compound  symmetry  system  functional  remark  result  experiment
HgEu3O  Pm-3m  -  r2SCAN meta-GGA  -  calculated Eg 0.00 eV  -
Ti5N2  C2/c  -  r2SCAN meta-GGA  -  particle elongation (Gibbs–Wulff construction) 1.08; Wulff shape flatness 1.028; surface area fraction of the dominant form on the equilibrium crystal shape 24 %; average surface energy γ_avg of the Wulff particle 2.35 J/m2; formation energy at a particle size of 5 nm -0.976 eV atom⁻¹; Wulff crystal sphericity 0.95  -
ZnBeSi2N4  I-4  -  the study of doping limits (r²SCAN, against HSE06's band edges)  -  n-type doping limit below the conduction band minimum 0.57 eV; lowest Fermi level attainable by p-type doping, referenced to the VBM 2.01 eV  -
CdIn2GeN4  I-42m  start: HSE06  G0W0@HSE06  -  minimum direct G0W0 band gap (HSE06 starting point) 1.47 eV; Eg^dir − Eg (HSE06+G0W0) 0.00 eV  -
CuBaSeF  P4/nmm  -  r2SCAN meta-GGA  -  bulk elastic modulus 59 GPa  -
NiAs-type CoSb  P63/mmc  -  r2SCAN meta-GGA  -  mean formation energy of a set of vacancies 1.30 eV  -
bismuth diselenide  C2/m  -  vdW-DF-cx  -  calculated Eg 0.55 eV  -
RuTcV2(331) slab  Fm-3m  -  r2SCAN meta-GGA  -  surface energy γ 3.09 J/m2  -
WNi2  Immm  (013) surface, no spin  r2SCAN meta-GGA  -  surface energy γ 2.96 J/m2  -
BiTmTe3  R3m  -  r²SCAN+rVV10  -  formation enthalpy -0.93 eV atom⁻¹  -
KSbSe2  P-1  (011) surface  r²SCAN+rVV10  -  surface energy γ 0.27 J/m2  -
CuRbTe3  P2_1/c  -  r²SCAN+rVV10  -  formation enthalpy -0.38 eV atom⁻¹  -
silver(I) dicyanamide  P3_121  O in an interstitial position  r²SCAN+rVV10, against HSE06's band edges  -  donor ionization energy 3.79 eV; acceptor transition level relative to the valence band maximum 1.77 eV; depth of the defect's deepest level from the nearer band edge 1.77 eV  -
Cr2Ti2C3  C2/m  -  r2SCAN meta-GGA  -  particle elongation (Gibbs–Wulff construction) 1.12; Wulff shape flatness 1.05; surface area fraction of the dominant form on the equilibrium crystal shape 66 %; average surface energy γ_avg of the Wulff particle 2.002 J/m2; formation energy at a particle size of 5 nm -0.346 eV atom⁻¹; Wulff crystal sphericity 0.83  -
Y3BBr3(310) slab  I4_132  -  r2SCAN meta-GGA  -  surface energy γ 0.61 J/m2  -
Ba2AgAl7  P-4m2  -  r2SCAN meta-GGA  -  net spin moment 0.00 μ_B/atom  -
orthorhombic calcium hafnium oxide  Pnma  -  an estimate of Ce³⁺'s light (PBEsol ΔSCF and a learned potential's force constants)  -  estimated ΔE_Stokes(Ce³⁺) 0.81 eV; estimated bandwidth of each component of the Ce³⁺ emission doublet at room temperature 352 meV  -
CuNi4Tb  Cmmm  H in an interstitial position  DFT (PBEsol)  4f moments left out  binding energy of a single interstitial H atom 0.31 eV; partial atomic volume of a single added H atom 2.5 Å^3; M_tot(host cell + one H atom) − M_tot(host cell) 0.00 μ_B  -
VYB4  Pbam  -  r2SCAN meta-GGA  -  mass per unit volume 5.07 g/cm³; formation energy with respect to competing phases -16 meV/atom; cohesive energy 6.36 eV atom⁻¹; Fermi-level density of states 0.18 per eV per atom  -
Ga2SbP  I-42d  -  r²SCAN+rVV10  -  formation enthalpy -0.33 eV atom⁻¹  -
Cr2Ba2RbF11  I4/mmm  -  r²SCAN+U  -  bulk elastic modulus 42 GPa  -
Y12Ag5In  Immm  (301) surface  r2SCAN meta-GGA  -  surface energy γ 1.13 J/m2  -
vanadyl arsenate  P4/n  -  r²SCAN+U  -  mean atomic volume 12.3 A^3/atom  VO(AsO4) (P21/c): volume = 11.92 Å³/atom (298 K, diffraction)
La3Sb5O12  I-43m  Pb at the Sb position  r²SCAN, against HSE06's band edges  -  donor ionization energy 3.07 eV; acceptor transition level relative to the valence band maximum 1.24 eV; depth of the defect's deepest level from the nearer band edge 1.24 eV  -